First-principles data

Task: estimate the DFT-PBE result for WO3 (Pm-3m) (-1% biaxial strain in the (001) plane).
Answer: calculated electronic band gap 0.66 eV
Measurements on unstrained WO3 (P21/c) find a band gap of 2.8 eV (approximate).

Task: estimate the DFT-PBEsol result for AlNbO4 (Imm2) (on the lattice of VNbO4).
Answer: calculated electronic band gap 3.57 eV

Q: What does PBE+U give for CuGaOTe (P3m1)?
A: The calculated electronic band gap is 0.00 eV.

Q: What does vdW-DF2 give for KScZr2O6 (Pmm2) (at 6 GPa)?
A: The calculated electronic band gap is 3.42 eV.

Task: estimate the DFT-PBEsol result for CSn9 (I-4).
Answer: calculated electronic band gap 0.00 eV

Q: What does DFT-PBEsol give for ordered Cd0.5Hg0.5Te (R3m) (-1.5% uniaxial strain along [1-100], other dimensions held)?
A: The calculated electronic band gap is 0.00 eV.

Task: estimate the HSE06@PBE result for KAs4O6Br (P6/mmm).
Answer: calculated electronic band gap 3.97 eV

Task: estimate the HSEsol result for InGaZnO4 (R3m) (-1.6% biaxial strain in the (0001) plane).
Answer: calculated electronic band gap 2.70 eV
Experiment gives unstrained InGaZnO4 (R-3m) a band gap of 3.27 eV (powder, optical gap).

Q: What does DFT-HSE06 give for ordered AlSe0.5S0.5 (P-6m2) (-2.25% biaxial strain in the (0001) plane)?
A: The calculated electronic band gap is 1.98 eV.

Q: What does DFT-HSE06 give for corundum-type Ga2O3?
A: The calculated electronic band gap is 4.55 eV.
Measurements on it find a band gap of 5.1 eV (α, corundum).

Task: estimate the DFT-HSE06 result for Cu2GaAlO4 (P-3m1).
Answer: calculated electronic band gap 2.91 eV
Experimentally, CuAl0.5Ga0.5O2 (alloy, R-3m) has a band gap of 2.84 eV (optical absorption).

Task: estimate the DFT-PBE result for a two-dimensional crystal of GeBiInTe4 (-0.5% biaxial strain in its plane) (remark: doubtful: the k-points may have missed a band edge, or a crossing of bands).
Answer: calculated electronic band gap 0.43 eV

Task: estimate the DFT-HSE06 result for PbTiO2S (P4/mmm) (at 7.5 GPa).
Answer: calculated electronic band gap 0.51 eV

Q: What does GW (G0W0@PBE) give for half-Heusler ZrCoBi?
A: The calculated electronic band gap is 1.21 eV.

Task: estimate the PW91 result for Sb2GaAs3 (P3m1) (on the lattice of In2GaAs3).
Answer: calculated electronic band gap 0.00 eV

Task: estimate the DFT-PBEsol result for BaPbTi2O6 (P4/mmm).
Answer: calculated electronic band gap 1.87 eV

Q: What does DFT (LDA) give for HS (P41212)?
A: The calculated electronic band gap is 3.01 eV.

Task: estimate the DFT-PBEsol result for YScIr4 (F-43m).
Answer: calculated electronic band gap 0.00 eV

Task: estimate the WC result for ordered In0.5Al0.5N (R-3m) (+1% biaxial strain in the (0001) plane, other dimensions held).
Answer: calculated electronic band gap 1.68 eV
In experiments on In0.5Al0.5N (alloy, wurtzite, P63mc), the optical gap is 2.56 eV (film, sputtered on sapphire, degenerate n-type 10^20-10^21 cm-3, Burstein-Moss shifted).

Q: What does DFT-r2SCAN give for CoPSe3 (R-3)?
A: The calculated electronic band gap is 0.00 eV.

Q: What does AM05 give for MnZnSe2 (P3m1) (-0.8% biaxial strain in the (11-20) plane)?
A: The calculated electronic band gap is 0.41 eV.

Task: estimate the PBE+D3(BJ) result for alpha-quartz SiO2.
Answer: calculated electronic band gap 5.68 eV
As measured, it has a band gap of 9.0 eV (quartz, approximate).

Q: What does GW (G0W0@LDA) give for rhombohedral BaTiO3 (+0.8% uniaxial strain along [0001])?
A: The calculated electronic band gap is 4.06 eV.
Experiment gives unstrained BaTiO3 (tetragonal perovskite) a band gap of 3.2 eV (approximate value).

Q: What does DFT-PBE give for CoNi3B2 (Fmm2)?
A: The calculated electronic band gap is 0.00 eV.

Task: estimate the GLLB-SC result for ideal β-cristobalite GeO2 (on the lattice of TiO2).
Answer: calculated electronic band gap 3.21 eV
In experiments on unstrained GeO2 (amorphous), the optical gap is 5.6 eV (absorption edge, fused glass).

Task: estimate the PBE0@PBE result for BaPbHf2O6 (Pmm2).
Answer: calculated electronic band gap 5.71 eV

Task: estimate the DFT (LDA) result for Ir2Ni2GeSi (P-6m2).
Answer: calculated electronic band gap 0.00 eV

Task: estimate the HSE06@PBE result for CdHgZn2S4 (P3m1) (+2% biaxial strain in the (0001) plane).
Answer: calculated electronic band gap 1.68 eV

Task: estimate the DFT (LDA) result for Co3Ni2Si10 (C2/m) (+4.5% shear strain between [100] and [010]).
Answer: calculated electronic band gap 0.00 eV

Q: What does rev-vdW-DF2 give for α-PbO (P4/nmm) (+2.25% biaxial strain in the (001) plane, other dimensions held)?
A: The calculated electronic band gap is 1.53 eV.
As measured, unstrained PbO (tetragonal, P4/nmm) has a band gap of 1.9 eV (indirect).

Task: estimate the DFT-PBEsol result for 2H-AgCoO2 (P63/mmc) (+0.75% biaxial strain in the (0001) plane).
Answer: calculated electronic band gap 0.27 eV

Q: What does RPBE give for BaPbZr2O6 (Pmm2)?
A: The calculated electronic band gap is 3.37 eV.